raspite (PbWO4) (P21/c): theory against experiment

### Highest zone-center phonon (calculated without LO-TO splitting)
| source | value | notes |
|---|---|---|
| measured | 870 cm⁻¹ | Raman spectroscopy |
| r²SCAN | 889 cm⁻¹ | calculated |

### Volume
| source | value | notes |
|---|---|---|
| measured | 14.89 Å³/atom | diffraction |
| r2SCAN+U | 15.16 Å³/atom | calculated |
| r²SCAN | 15.16 Å³/atom | calculated |
| r2SCAN+rVV10 | 14.79 Å³/atom | calculated |
| HSE | 15.43 Å³/atom | calculated |
| GGA-PBE | 15.82 Å³/atom | calculated |
| PET-OMat-S (machine-learned potential) | 15.97 Å³/atom | calculated |

### Band gap
| source | value | notes |
|---|---|---|
| measured | 3.75 eV | optical gap, 6 K, exciton band from reflectance with Kramers-Kronig analysis |
| r2SCAN+U | 3.21 eV | calculated |
| GGA-PBE | 2.64 eV | calculated |
| HSE | 3.93 eV | calculated |
| r²SCAN | 3.13 eV | calculated |
| DD-RSH-CAM with spin-orbit coupling | 4.58 eV | calculated |
| an optimally tuned hybrid with spin-orbit coupling | 4.23 eV | calculated |
| DD-r2SCANH with spin-orbit coupling | 4.43 eV | calculated |
| r2SCAN+rVV10 | 3.08 eV | calculated |
| GGA-PBEsol | 2.55 eV | calculated |

### Density
| source | value | notes |
|---|---|---|
| measured | 8.46 g/cm³ | raspite, monoclinic, 298 K |
| measured | 8.45 g/cm³ | raspite, X-ray density |
| measured | 8.465 g/cm³ | raspite |
| r2SCAN+rVV10 | 8.5 g/cm³ | calculated |
| r²SCAN | 8.31 g/cm³ | calculated |
| HSE | 8.16 g/cm³ | calculated |
| r2SCAN+U | 8.3 g/cm³ | calculated |
| GGA-PBE | 7.961 g/cm³ | calculated |